* (11-20) VCrMo2N4 surface [#164], 4.2 Å film: revPBE (remark: doubtful) density of states within about 0.2 eV of the Fermi energy 0.613 states/eV per atom
* yellow thallous iodide, two-dimensional crystal, 3 layers: rev-vdW-DF2 valence band maximum below the vacuum level 5.25 eV [measured: TlI (Cmcm): ionisation energy 5.6 eV (photoelectric emission)]
* TaWMo2S8 [#25], neutral native Ta interstitial, 24-atom cell: PBE+D3(BJ) largest displacement of a host atom 2.998 Å
* (0 1 0) B27 titanium monosilicide surface, 7.2 Å film: LDA (VWN) (remark: doubtful: it includes the strain energy of another functional's geometry) specific surface energy 2.31 J m-2
* iridium ditelluride, slab cut parallel to the (100) plane, about 10 Å thick, with S for the outermost Te: DFT (PBE) workfunction 5.26 eV
* ScTi3N4 [#221]: SevenNet-0 (machine-learned potential) E_mix (ref. TiN and ScN, both Fm-3m) 14.82 meV per atom
* BiSbSTe2 [#12], two-dimensional crystal, 1 layer: PBE+D3(BJ) valence band maximum below the vacuum level 5.11 eV
* Mg2ZnCd3O6 [#8]: DFT (PBE) formation energy -1.61 eV atom⁻¹
* (0 1 0) ordered Ge2.5Si1.5C surface [#8], 3.7 Å film: PET-MAD-S 1.6 (machine-learned potential) specific surface energy 0.81 J m-2
* Li2Mg4PtNi [#166], neutral Mg-on-Pt antisite defect, 32-atom cell, from the pure elements: DFT-LDA (remark: doubtful: it includes the strain energy of another functional's geometry) defect formation energy 2.39 eV
* Ta2NbSi6 [#21], neutral Nb vacancy, 36-atom cell, from the pure elements: PET-OMat-S (machine-learned potential) defect formation energy 3.99 eV
* TiCrC2 [R-3m]: optB86b-vdW density of states within about 0.2 eV of the Fermi energy 0.497 states/eV per atom, average band velocity magnitude at EF 2.821 10⁵ m/s
* (1 0 0) Fe2AlB2 surface [#65], 8.7 Å film: DFT (r2SCAN) density of states within about 0.2 eV of the Fermi energy 0.486 states/eV per atom, spin polarization near the Fermi level -10.70 %, maximum local spin moment 1.931 Bohr magnetons
* (1 1 0) L21 MnNi2Sb surface, 8.4 Å film: DFT (r2SCAN) density of states within about 0.2 eV of the Fermi energy 0.561 states/eV per atom, spin polarization near the Fermi level -21.44 %, maximum local spin moment 4.131 Bohr magnetons
* ordered Sr0.5Ca0.5Pb3 [#123]: DFT (r2SCAN) (remark: doubtful) density of states within about 0.4 eV of the Fermi energy 0.431 states/eV per atom
* CaMgGe [F-43m], (110) surface, 19.2 Å film: PET-OMat-S (machine-learned potential) specific surface energy 0.67 J m-2
* KNaLi2Te2 [Pmma], neutral Te vacancy (site 1 of 2), 24-atom cell: DFT (PBEsol) average displacement of first-nearest-neighbor atoms away from the defect site 0.009 Å, largest displacement of a host atom 0.114 Å
* (0 0 1) NiFe surface [#10], 22.6 Å film: DFT (PBE) density of states within about 0.2 eV of the Fermi energy 0.870 states/eV per atom, spin polarization near the Fermi level -62.46 %, maximum local spin moment 2.810 Bohr magnetons
* Ge2Si [#156], In on the Ge site (site 6 of 8), 3.12% In: DFT (PBEsol) (remark: doubtful) net spin magnetization integrated over the cell 0.331 Bohr magnetons, maximum local spin moment 0.048 Bohr magnetons
* antimony(III) phosphate [#11], Sn on the P site, 1 in 4: r2SCAN+D3(BJ) net spin magnetization integrated over the cell 1 Bohr magnetons, maximum local spin moment 0.241 Bohr magnetons
* tin(IV) selenide [#227]: DFT (r2SCAN) Hill shear modulus 23.68 GPa, polycrystalline Young's modulus (Hill) 58.59 GPa, C11 58.98 GPa, C12 26.26 GPa, C44 30.33 GPa, ν_VRH 0.237
* Ga3NAs2 [P3m1], (11-20) surface, 5.6 Å film: DFT (PBE) electron affinity χ 4.34 eV
* C15 YIr2 [Fd-3m], Sc substituting for Y, 1 in 8: DFT (r2SCAN) lattice constant a 7.528 Å, average distance from the dopant site to its 16 nearest neighbors 3.127 Å, relative change in mean atomic volume -0.818 %
* 1T-hafnium(IV) selenide, two-dimensional crystal, 3 layers: HSE06@PBE theoretical minimum direct band gap 2.346 eV [measured: bulk HfSe2 (1T, P-3m1): smallest direct gap 2.02 eV (reflectivity)]
* ordered Si0.5Sn0.5 [#156], neutral Sn vacancy (site 1 of 3), 24-atom cell: DFT (PBEsol) (remark: doubtful: the moment doesn't fit the electron count, so bands are partly filled on this k-mesh) net spin magnetization integrated over the cell 0.520 Bohr magnetons, maximum local spin moment 0.111 Bohr magnetons
* Mo2C [Pbcn], (010) surface, 12.0 Å film: DFT (PBEsol) density of states within about 0.2 eV of the Fermi energy 0.624 states/eV per atom
* ordered SnSe0.75S1.25 [#8]: PBE+D3(BJ) conduction-band effective mass 0.44 m_e
* molybdenum(IV) sulfide, two-dimensional crystal: r2SCAN+rVV10 electron affinity χ 4.38 eV
* (0 0 1) β-iron monoboride surface [#62], 4.0 Å film: DFT (PBE) magnetic moment per atom 1.01 μB per atom
* (0 1 0) Ge3SSeTe surface [#8], 4.0 Å film: HSE06@PBE valence band maximum below the vacuum level 5.10 eV
* (11-20) SrAlSnH surface [#156], 6.7 Å film: hybrid DFT (HSE06) theoretical minimum direct band gap 0.867 eV
* ScGaYAlN4 [#6], neutral Y-on-Sc antisite defect, 32-atom cell: DFT (r2SCAN) average displacement of first-nearest-neighbor atoms away from the defect site 0.123 Å, largest displacement of a host atom 0.136 Å